Calculated properties

According to SevenNet-l3i5 (machine-learned potential), Ru8Ga (I4/mmm) has a volume of 14.1 Å³ per atom.

At the r2SCAN meta-GGA level, trigonal SnSi6C (P3m1) shows a volume of 19.2 Å³ per atom.

According to r2SCAN meta-GGA, rhombohedral ZnTa2C (R3m) has a volume of 14.2 Å³ per atom.

At the HISS level, hexagonal AgCaP (P63/mmc) shows a volume of 21.0 Å³ per atom. Experiment gives AgCaP (P-62m) a volume of 19.93 Å³/atom (diffraction).

At the CHGNet 0.3.0 (machine-learned potential) level, orthorhombic AuRb4I3 (Cmmm) shows a volume of 53.9 Å³ per atom.

According to HSE06 hybrid DFT, YZrAs2 (C2/m) has a volume of 22.0 Å³ per atom.

According to HISS, tetragonal HgCd4SeTe4 (I-4m2) has a volume of 33.4 Å³ per atom.

At the PBEsol+D3(BJ) level, hexagonal cadmium selenide (-1.5% (11-20) biaxial strain) shows a volume of 26.8 Å³ per atom. When unstrained CdSe (P63mc) is measured, the volume is 28.05 Å³/atom (diffraction).